Simulation summary

formula & space group & measured & theory & result \\
\hline
KCaBiCl6 & #163 & - & r2SCAN+rVV10 & unsigned quadrupole coupling constant (QCC) of Ca 0.447 MHz; highest ν_NQR(Ca) 0.096 MHz; Bi-site Vzz 2.16 ×10²¹ V/m²; electric field gradient asymmetry η at the bismuth nucleus 0.00; unsigned quadrupole coupling constant (QCC) of Bi 22.0 MHz; highest ν_NQR(Bi) 3.67 MHz \\
Gd4Ru6O19 & #197 & - & r2SCAN & mean Bader atomic volume of gadolinium 14.6 Å3; mean Bader atomic volume of ruthenium 9.7 Å3; mean Bader atomic volume of oxygen 11.7 Å3 \\
Cs6WAs4 & #186 & - & r2SCAN+rVV10 & W-site Vzz 2.64 ×10²¹ V/m²; electric field gradient asymmetry η at the tungsten nucleus 0.00 \\
CuSO4·3H2O & Cc & - & r2SCAN+U & number of 2p electrons per oxygen atom in filled states 5.0; mean energy of the filled oxygen 2p states measured from the valence band edge -3.56 eV \\
Li2MnNpO6 & #146 & - & r2SCAN shifted to the HSE06 gap & direct optical absorption onset E_onset at 1 μm⁻¹ 3.25 eV; calculated excess of the optical onset over the energy gap 0.58 eV; direct optical absorption onset E_onset at 10 μm⁻¹ 3.70 eV; linear absorption coefficient (direct transitions, 589 nm) 0.00 per μm; ideal PCE at 0.5 μm absorber thickness (direct transitions only) 2.8 % \\
Ba2Cu2NpSe5 & #12 & - & r2SCAN+rVV10 & mean Bader atomic volume of barium 26.5 Å3; mean Bader atomic volume of copper 14.4 Å3; mean Bader atomic volume of neptunium 20.1 Å3; mean Bader atomic volume of selenium 31.1 Å3 \\
Cd4OF6 & #137 & - & r2SCAN & average QTAIM charge of Cd 1.46 e; average QTAIM charge of O -1.20 e; average QTAIM charge of F -0.77 e \\
olivine LiFeAsO4 & Pnma & - & r2SCAN+U & Pugh's ratio B/G 2.03; longitudinal speed of sound 5.90 km s⁻¹; transverse sound velocity 3.21 km s⁻¹; mean sound velocity vm 3.59 km s⁻¹; Debye temp. 477 K; lower limit of lattice thermal conductivity 1.4 W m-1 K-1 \\
EuCoTeO6 & #163 & - & HSE06 & maximum absolute local magnetic moment on Eu (atomic-sphere integration) 5.91 μ_B \\
Ba2ZnIn4Ge3 & #115 & - & r2SCAN & elastic stiffness C11 62.0 GPa; elastic stiffness C12 51.2 GPa; elastic stiffness C13 29.0 GPa; elastic stiffness C33 74.4 GPa; elastic stiffness C44 23.4 GPa; elastic stiffness C66 20.8 GPa \\
AgMg2Nb2O8 & #2 & - & r2SCAN & elastic stiffness C44 37.0 GPa; elastic stiffness C55 50.0 GPa; elastic stiffness C66 66.3 GPa; elastic stiffness C14 -6.0 GPa; elastic stiffness C15 32.3 GPa; elastic stiffness C16 13.2 GPa \\
K3NaTe2O8 & #164 & - & r2SCAN shifted to the HSE06 gap & direct optical absorption onset E_onset at 1 μm⁻¹ 4.89 eV; calculated excess of the optical onset over the energy gap 0.38 eV; direct optical absorption onset E_onset at 10 μm⁻¹ 5.26 eV; linear absorption coefficient (direct transitions, 589 nm) 0.00 per μm; ideal PCE at 0.5 μm absorber thickness (direct transitions only) 0.0 % \\
Ba4MnPa3O12 & #229 & - & r2SCAN & calculated VBM–CBM gap 0.00 eV \\
Y2InPb3 & #65 & - & r2SCAN & Drude plasma frequency 4.65 eV; root-mean-square Fermi velocity 7.06 ×10⁵ m/s; bulk resistivity × electron mean free path 17.4 ×10⁻¹⁶ Ω m²; plasma frequency along the direction where it is lowest 4.43 eV; maximum Drude plasma frequency 4.84 eV; product of bulk resistivity and mean free path (ρ0λ) along the optimal axis 16.5 ×10⁻¹⁶ Ω m² \\
Co3Pt5 & #123 & - & r2SCAN & R(450 nm) 64 %; R(550 nm) 68 %; R(633 nm) 70 %; R(650 nm) 71 % \\
Fr2BiCuCl6 & #225 & - & r2SCAN+rVV10 shifted to the HSE06 gap & linear absorption coefficient (direct transitions, 589 nm) 0.00 per μm; ideal PCE at 0.5 μm absorber thickness (direct transitions only) 1.9 % \\
La3Ni2In7 & #65 & - & r2SCAN & mean Bader atomic volume of lanthanum 24.5 Å3; mean Bader atomic volume of nickel 18.4 Å3; mean Bader atomic volume of indium 27.0 Å3 \\
MgTa4Se8 & #194 & - & r2SCAN & E_f -1.04 eV per atom \\
KMn2SnBr8 & P-3 & - & r2SCAN+U+rVV10 & net magnetization 0.27 T \\
C10H22Cl2N2O4 & P-1 & - & r2SCAN+rVV10 & elastic stiffness C45 -3.3 GPa; elastic stiffness C46 0.0 GPa; elastic stiffness C56 1.4 GPa \\
YZr2Ru & Immm & - & r2SCAN & atomic volume 22.1 Å³/atom \\
RbVPS5 & #12 & - & r2SCAN+rVV10 & mean energy of the filled sulfur 3p states measured from the valence band edge -3.03 eV \\
Mg6In5Ga & #65 & - & r2SCAN & mean Bader atomic volume of magnesium 7.9 Å3; mean Bader atomic volume of indium 36.9 Å3; mean Bader atomic volume of gallium 32.2 Å3 \\
Sc3In & #59 & Sc3In (P63/mmc): net moment 0.0338 μB/atom (extrapolated to 0 K, by magnetisation measurements) & r2SCAN & net magnetization 0.24 T; degree of spin polarisation at the Fermi energy 18 % \\
MgPdAs & P4/nmm & - & r2SCAN & volume-normalised absorption cross-section of a small spherical particle in water over 400–700 nm 15 μm²/μm³; volume-normalised absorption cross-section of a small spherical particle in water over 700–1350 nm 14 μm²/μm³ \\
Y2CoNiGa4 & Amm2 & - & r2SCAN & calculated VBM–CBM gap 0.00 eV \\
Ba2SrAg3O6 & P4/mmm & - & r2SCAN & bare Drude plasma energy 2.62 eV; minimum unscreened plasma energy over polarizations 0.57 eV; lowest plasmon energy 20.14 eV; solar absorptance of an opaque sample 72 %; luminous transmittance of a 10 nm thick film 85 %; hyperbolic spectral bandwidth Δ(ħω) 0.20 eV \\
Tl5GaF8 & #216 & - & r2SCAN & electron effective mass 1.70 m_0 \\
WMo2 & #65 & - & r2SCAN & calculated band gap with SOC 0.00 eV \\
MnAl2SeS3 & #1 & - & r2SCAN & mean combined spin moment of each Mn atom and the polarization it induces 5 μ_B \\
Zr2Fe3Sn & #194 & - & r2SCAN & mean Bader atomic volume of zirconium 15.3 Å3; mean Bader atomic volume of iron 15.5 Å3; mean Bader atomic volume of tin 21.7 Å3 \\
KTlPdBr6 & #5 & - & r2SCAN+rVV10 & atomic volume 32.6 Å³/atom \\